r²SCAN+U predicts that SrTi3O4 (space group Cmcm) has a largest atomic moment of 0.63 μB, a magnetisation of 0.00 T and a size of the spin polarisation at Fermi level of 8 %.
r²SCAN+U predicts that chromium(II) diphosphate (space group #12) has a density of 3.57 g/cm³ and an energy above competing phases of 45 meV/atom.
r²SCAN+rVV10 gives LaAlSiS5 (space group #19) a volume of 21 Å³/atom.
r²SCAN+U predicts that Na2Sr2Ti9V2TcO28 (space group #148) has a net magnetic moment of 0.0 μB/atom.
r²SCAN+U gives Sr2LaCoO5 (space group Ccce) a largest atomic moment of 2.78 μB, a magnetisation of 0.00 T and a lead of parallel spins over the best other order of -5 meV per magnetic atom.
Experiment gives Sb (A7, R-3m) a density of 6.62 g/cm³. r²SCAN+D4 gives Sb (space group R-3m) a density of 6.23 g/cm³ and a states at Fermi level of 0.135 per eV per atom.
r2SCAN predicts that YPt5Al2 (space group #139) has a density of 14.70 g/cm³, an energy above competing phases of -43 meV/atom, a cohesive energy of 6.10 eV/atom and a states at Fermi level of 0.19 per eV per atom.
r2SCAN predicts that CaFeIn3O4 (space group R3m) (remark: the magnetic order is undecided) has a largest atomic moment of 3.73 μB, a magnetisation of 0.21 T and a lead of parallel spins over the best other order of 0.0 meV per magnetic atom.
r2SCAN gives WIr3Si4 (space group Pmc21) a volume of 14 Å³/atom.
PBEsol+DMFT at 600 K gives alpha-nickel(II) sulfide (space group #194) (double counting: following, kelvin: 600) a magnetic ions' share of the states at the poorer edge of the gap by DMFT, taken as 0 if there is no gap or a wide band sets it of 0.00 %.
HSE06 gives Ga2GeTe3 (space group #160) a calculated band gap of 0.4 eV.
PBEsol+DMFT at 600 K with a fixed double counting, paramagnetic gives Fe3Al3Ge4 (space group #229) (double counting: fixed, bands: pbesol, kelvin: 600) a paramagnet's gap by DMFT of 0.0 eV, a mass enhancement by DMFT of 1.60, an electronic heat capacity coefficient γ by DMFT, per formula unit of 14.4 mJ/(mol K²), a paramagnet's largest lasting local moment along one axis by DMFT of 0.48 μB and a largest instantaneous local moment along one axis by DMFT of 1.73 μB.
r2SCAN predicts that L-antimony(III) oxyfluoride has a density of 4.85 g/cm³, an energy above competing phases of 25 meV/atom and a cohesive energy of 3.97 eV/atom.
r2SCAN gives Ga2NbO5 (space group #11) a volume of 12 Å³/atom.
r2SCAN predicts that Ba3HfO5 (space group #5) has a density of 6.91 g/cm³, an energy above competing phases of 8 meV/atom and a cohesive energy of 6.23 eV/atom.
r²SCAN+rVV10 gives LaYNiS5 (space group #129) a net magnetic moment of 0.0 μB/atom.
HSEsol predicts that CsRb5Te3 (space group Pnma) has a calculated least direct gap of 2.41 eV, a calculated band gap with spin-orbit coupling of 2.22 eV, a density of 3.59 g/cm³ and an energy above competing phases of 36 meV/atom.
r2SCAN gives WTe (space group P63/m) a volume of 29 Å³/atom.
r²SCAN+rVV10 predicts that Cs10MoAs14O3SI2(1 0 1) surface (space group #1) (remark: perhaps lowered by a distortion) has a surface energy of 0.2 J/m2.
r²SCAN+rVV10 predicts that TaNF2 (space group Pnma) has a volume of 13 Å³/atom.
r2SCAN predicts that Pt3Hg2Se2 (space group R-3m) has a volume of 20 Å³/atom.
diffusion Monte Carlo on cohesion (with LDA's fixed nodes, against r²SCAN) gives K4CdAsP (space group #160) a correction by diffusion Monte Carlo to the cohesive energy of -0.21 eV per atom.
HSE06 predicts that Sr3La3Al3Ti2ReO18 (space group #1) has a formation energy of -3.2 eV/atom.
Experiment gives CdGeP2 (I-42d) a formation enthalpy of -97.2 kJ/mol. r2SCAN gives chalcopyrite cadmium germanium phosphide (space group #122) a formation energy of -0.2 eV/atom.
r2SCAN gives NiTi7N8 (space group #225) a volume of 9 Å³/atom.
r²SCAN+U gives NaCr2W2OF11(0 1 0) surface (space group #5) a surface energy of 0.8 J/m2.
r²SCAN+U gives PdTiO2 (space group #166) a formation energy of -2.2 eV/atom.
In the lab, Cr2P (Imm2) shows a volume of 12.10 Å³/atom (diffraction). PBEsol gives dichromium phosphide (space group #62) a volume of 11 Å³/atom.
r2SCAN predicts that ThZr5Ni2 (space group #8) has a density of 7.99 g/cm³, an energy above competing phases of 47 meV/atom, a cohesive energy of 5.64 eV/atom and a states at Fermi level of 0.93 per eV per atom.
In the lab, Ni2SiO4 (Pnma) shows a bulk modulus of 165.3 GPa (olivine, single crystal, 298 K, adiabatic, Hill average of single-crystal constants, Brillouin scattering). r2SCAN predicts that alpha-nickel orthosilicate has a bulk modulus of 165 GPa.
When Ni2Si (Pnma) is measured, the Young's modulus is 160.88 GPa. r2SCAN gives dinickel silicide (space group #189) a shear modulus of 79 GPa and a Young's modulus of 212 GPa.
r2SCAN gives Zn3WO5 (space group #1) a formation energy of -1.7 eV/atom.